First-principles data

Formula  Space group  Case  Theory  Remark  Result  experiment
GaAlN2  R3m  at 3 GPa  MACE-MPA-0 (machine-learned potential)  -  volume 11.0 Å3/atom  -
CoFe2Mn  Cmmm, no. 65  +3% equibiaxial strain in (100)  MEAM (force field)  -  volume 11.9 Å3/atom  -
IrPd3  C2/c, no. 15  cell parameters taken from Pd3Ni  r²SCAN  -  ⟨dNN⟩ 2.671 angstrom; average distance from the Ir site to its 12 nearest neighbors 2.710 angstrom  -
Sn2ScKO6  Pmm2, no. 25  +0.75% equibiaxial strain in (010)  PET-OMat-S (machine-learned potential)  -  volume 14.2 Å3/atom  -
InHf2C MAX phase  -  -  GGA-PBE  -  formation energy per atom -0.73 eV/atom  -
CdCl2  -  sheet, +2% biaxial strain in its plane  PW91  -  calculated smallest valence-to-conduction band gap at the same k-point 3.814 eV  -
VMgAsO6  Cm, no. 8  -  GGA-PBEsol  -  calculated E_gap 2.22 eV  -
Y2MgH8  -  ultrathin sheet  r²SCAN  -  ionization potential 7.08 eV  -
spinel Zr3N4  -  -  HSE06@PBE  -  calculated smallest valence-to-conduction band gap at the same k-point 1.900 eV  Zr3N4 (cubic Th3P4 type, I-43d): band gap 1.6 eV (direct; spectroscopy combined with theory, soft X-ray spectroscopy)
Bi2Ru  Pnnm, no. 58  cell parameters taken from RuSb2  GGA-PBEsol  -  electronic density of states near the Fermi level (within about 0.2 eV) 0.157 states/eV per atom; shear modulus (VRH average) 71.41 GPa; E_VRH 189.3 GPa; Poisson's ratio (Voigt–Reuss–Hill average) 0.326; vL (polycrystal) 4.495 km/s; polycrystalline shear wave velocity 2.284 km/s  -
PtS2  P63/mmc  -  PBE+D3(BJ)  -  ρ_calc 8.172 g/cm3; ⟨dNN⟩ 2.440 angstrom; lattice parameter along the a axis 3.424 angstrom; cell parameter along the c axis 10.38 angstrom; minimum Pt–neighbor distance d_min 2.440 angstrom  PtS2 (hexagonal, P-3m1): density 7.66 g/cm³ (powder)
LiBiHf2O6  P4/mmm  on the lattice of LiBiTi2O6  r²SCAN  -  calculated smallest valence-to-conduction band gap at the same k-point 3.223 eV  -
InS  Pm-3m, no. 221  -  PET-MAD-S 1.6 (machine-learned potential)  -  formation energy per atom -0.24 eV/atom  InS (Pnnm): formation enthalpy -0.7157 eV/atom (298.15 K)
fcc Ir  -  -  PET-OMat-S (machine-learned potential)  -  volume 14.5 Å3/atom  volume 14.15 Å³/atom (diffraction)
ordered Ta5Ge1.5Si1.5  Fmm2, no. 42  under uniaxial strain of -1% in the [100] direction  r²SCAN  -  electronic density of states near the Fermi level (within about 0.4 eV) 0.347 states/eV per atom; strain energy Es 1.578 meV per atom; uniaxial stress (+ tensile, − compressive) -3.095 GPa  -
CsCl-type AlIr  -  -  GGA-PBEsol  -  Poisson's ratio (Voigt–Reuss–Hill average) 0.324; vL (polycrystal) 5.282 km/s; polycrystalline shear wave velocity 2.694 km/s; elastic Debye temperature θD 378.3 K  -
AgNaCl2  P3m1, no. 156  -  PBE+SOC  -  volume 28.9 Å3/atom  -
MoSb2  Pnnm, no. 58  -  MACE-MPA-0 (machine-learned potential)  -  volume 23.7 Å3/atom  -
TiZrPb2O6  Amm2, no. 38  -  GGA-PBE  -  hole conductivity effective mass (directional harmonic mean) 0.589 m0  -
TiGeO4  F-43m, no. 216  -  r²SCAN  -  calculated smallest valence-to-conduction band gap at the same k-point 4.849 eV  -
NiFeTe2  P-3m1, no. 164  -4.5% (10-10) biaxial strain, out-of-plane dimension fixed  DFT-LDA  -  electronic density of states near the Fermi level (within about 0.2 eV) 0.828 states/eV per atom; mean Fermi velocity ⟨vF⟩ 3.337 10⁵ m/s; strain energy Es 72.27 meV per atom; average in-plane stress (tensile positive) -17.23 GPa  -
In4PAsSb2  R3m, no. 160  -  DFT-LDA  -  electronic density of states near the Fermi level (within about 0.2 eV) 0.044 states/eV per atom  -
SnO  -  sheet  DFT-LDA  without LO-TO splitting  ω_max(Γ) 586 1/cm  -
orthorhombic TiLa2O5  -  +1% equibiaxial strain in (001)  GGA-PBEsol  -  hole conductivity effective mass (directional harmonic mean) 2.585 m0; strain energy Es 1.535 meV per atom; average in-plane stress (tensile positive) 1.659 GPa  -